Calculated properties

According to r2SCAN+D3(BJ)-ATM, rhombohedral K5CuSb2 in R-3m, No. 166 (remark: without LO-TO splitting) has a highest Γ-point phonon frequency of 248 cm⁻¹. According to DFT (r2SCAN), anti-PbCl2-type dicesium selenide (input structure in space group P21/c) has an energy relative to the Fdd2 phase of -66.22 meV per atom. At the WC level, tetragonal Mn6AlGaC2 in P4/mmm, No. 123 shows a net spin moment of 0.85 Bohr magnetons per atom. In the lab, LiNbO3 (R3c) shows an electronic permittivity of 4.5 (single crystal, at 1060 nm, square of refractive index at 1.06 um), a refractive index of 2.21 (at 1550 nm) and a size of the birefringence of 0.09 (single crystal, at 589 nm). At the DFT (PBEsol) level, ferroelectric lithium metaniobate in R3c, No. 161 (input structure in space group R3c) shows a frequency of the lowest Γ-point optical mode (negative values denote imaginary frequencies) of 149.0 cm⁻¹, an orientationally averaged electronic relative permittivity ε_r,∞ of 5.482, a long-wavelength index of refraction (isotropic average) of 2.341 and a birefringence (n_e − n_o) of -0.036. Experimentally, unstrained Cr2Te3 (trigonal, Cr-deficient NiAs-type, P-31c) has an ordered moment of 2.6 μB (for Cr, neutron diffraction). At the DFT (PBEsol) level, Cr2Te3 in R-3 (+2.4% uniaxial strain along [0001]) shows a maximum site-projected spin moment of 2.782 μ_B, a strain energy of 1.774 meV per atom and a uniaxial tensile stress (negative in compression) of 1.033 GPa. At the DFT (PBEsol) level, orthorhombic strontium selenogallate (SrGa2Se4) in Cccm, No. 66 (-1.2% (010) biaxial strain) (remark: doubtful) shows a directionally averaged hole effective mass (harmonic mean) of 0.352 m₀. According to DFT (r2SCAN), beta-Sn in I41/amd (remark: doubtful) has an energy relative to the Pm-3m phase of -36.81 meV per atom. According to DFT (PBE), Ta2O5 in Cmmm has a directionally averaged hole effective mass (harmonic mean) of 2.232 m₀.